Computed values

[PBEsol] ordered Sr0.5Ca0.5TiO3 (Fm-3m, no. 225): volume per atom = 11.5 Å³/atom
[PBE] SnGePb6 (P-42m), at 6 GPa: mean density of states in a window of roughly ±0.2 eV centred on EF = 0.153 states/eV per atom
[PET-OMAD-S (machine-learned potential)] high-temperature clinoenstatite (MgSiO3) (C2/c, no. 15), under uniaxial strain of -1% in the [010] direction: volume per atom = 10.8 Å³/atom [lab value: unstrained MgSiO3 (Pbca): volume = 10.41 Å³/atom (diffraction)]
[PET-MAD-S 1.6 (machine-learned potential)] Pb2Si4C3Ge3 (P3m1) (remark: doubtful: it includes the strain energy of another functional's geometry): ΔEf = 0.47 eV per atom